Calculated properties

According to MACE-MPA-0 (machine-learned potential), YbFCl (P4/nmm, tetragonal) (under 12 GPa pressure) has an atomic volume of 14.5 Å3/atom. According to rVV10, As2O3 (R3m, rhombohedral) (-2% [1-100] uniaxial strain) (remark: doubtful: it relaxed to a cell whose proportions differ from the given one's by over 8%) has an atomic volume of 17.9 Å3/atom. When unstrained As2O3 (P21/c) is measured, the volume is 15.41 Å³/atom (diffraction). At the r²SCAN level, CsAgBr2F (I4/mmm, tetragonal) shows an atomic volume of 28.4 Å3/atom. According to r²SCAN, Fe6Si (R-3m) (no spin) has an atomic volume of 10.3 Å3/atom. According to r2SCAN+rVV10, C3I3N3 (R-3c, rhombohedral) (under 1.5 GPa pressure) has an atomic volume of 19.8 Å3/atom. At the PET-OMat-S (machine-learned potential) level, PtCoNi2B4 (Pm, monoclinic) shows an atomic volume of 8.7 Å3/atom. At the MACE-MPA-0 (machine-learned potential) level, AuGaSnSe4 (I-4, tetragonal) shows an atomic volume of 27.6 Å3/atom. At the r²SCAN level, ordered Ta0.1Nb0.9 (P4/mmm, tetragonal) shows an atomic volume of 18.0 Å3/atom. According to HSEsol, NaSbSe2 (R-3m, rhombohedral) has an atomic volume of 25.1 Å3/atom. According to PET-MAD-S 1.6 (machine-learned potential), Cu2GeTe3 (Imm2, orthorhombic) (-0.5% [001] uniaxial strain) has an atomic volume of 26.8 Å3/atom. At the r2SCAN+D3(BJ) level, C4H10N2Se4 (P21/c, monoclinic) shows an atomic volume of 12.0 Å3/atom. At the PET-OMAD-S (machine-learned potential) level, Y4IrTe3 (Cmmm, orthorhombic) (P2/m-type ordering) shows an atomic volume of 27.2 Å3/atom. According to r²SCAN, In5Sn3 (P4/mmm) has an atomic volume of 26.7 Å3/atom. According to PBEsol, Ta3Tl2S6 (R32, rhombohedral) has an atomic volume of 21.0 Å3/atom. At the HSE06 level, Ag2Cd2InGa (Pm, monoclinic) (biaxially strained by +2.4% in the (001) plane) (remark: doubtful: it relaxed to a cell whose proportions differ from the given one's by over 8%) shows an atomic volume of 21.1 Å3/atom. According to r²SCAN, Hf2Zr6ON (Fm-3m, cubic) (-0.5% [110] uniaxial strain) has an atomic volume of 18.7 Å3/atom. At the r2SCAN+SOC level, In7Ge5 (Pmm2) shows an atomic volume of 23.3 Å3/atom. At the BEEF-vdW level, NaHSe (P4/nmm, tetragonal) (remark: doubtful: it relaxed to a cell whose proportions differ from the given one's by over 8%) shows an atomic volume of 25.6 Å3/atom. At the HSE06 level, GaInPAs (Pmm2, orthorhombic) shows an atomic volume of 24.1 Å3/atom. At the PBEsol level, AgSnGe2Te4 (P2/m, monoclinic) (-0.75% [010] uniaxial strain) shows an atomic volume of 26.1 Å3/atom. At the r2SCAN+D3(BJ) level, InAl5PAs5 (P3m1, trigonal) shows an atomic volume of 23.0 Å3/atom. According to PBEsol, Fe2Ni (Immm, orthorhombic) has an atomic volume of 11.0 Å3/atom. At the BEEF-vdW level, ordered Cd0.6Hg0.4Te (Imm2, orthorhombic) shows an atomic volume of 37.7 Å3/atom. According to SevenNet-0 (machine-learned potential), YTeF (P63/mmc, hexagonal) has an atomic volume of 24.9 Å3/atom.